First-principles data

LDA gives Ba₃Sr₃P₃ICl₂ [Cm] a volume of 31.6 Å^3/atom. PBEsol predicts that CaGe₄O₉ [C2] (-0.5% (010) biaxial strain) has a volume of 12.0 Å^3/atom. SevenNet-l3i5 (machine-learned potential) predicts that Ba₂Sc₂P₂N [I4/mmm] (remark: without LO-TO splitting) has a maximum zone-center phonon frequency (no LO-TO splitting) of 444 cm-1. HISS gives ordered NaGaS₁.₅Se₀.₅ [R3m] a calculated electronic band gap of 0.00 eV. CAM-B3LYP gives Rb2LiAlCl6 [Fm-3m] a calculated smallest valence-to-conduction band gap at the same k-point of 8.583 eV. HSE03 predicts that Nb5Pd [Cmmm] has a calculated electronic band gap of 0.00 eV. PBEsol predicts that KCdSb [P4/nmm] has an elastic constant C44 of 9.82 GPa, a Poisson's ratio from the Hill-averaged bulk and shear moduli of 0.275, a polycrystalline longitudinal sound velocity of 2.951 km s⁻¹, a polycrystalline transverse sound velocity of 1.645 km s⁻¹ and a Debye temperature (elastic) of 173.3 K. In the lab, it shows a longitudinal speed of sound of 2.688 km/s (tetragonal, ceramic, 300 K, ultrasonic echometer) and a transverse speed of sound of 1.565 km/s (tetragonal, ceramic, 300 K, ultrasonic echometer). r2SCAN+D4+SOC gives ordered Zn₀.₂₅Hg₀.₇₅Se [I-42m] (remark: doubtful: it includes the strain energy of another functional's geometry) a ΔE_f of -0.40 eV per atom.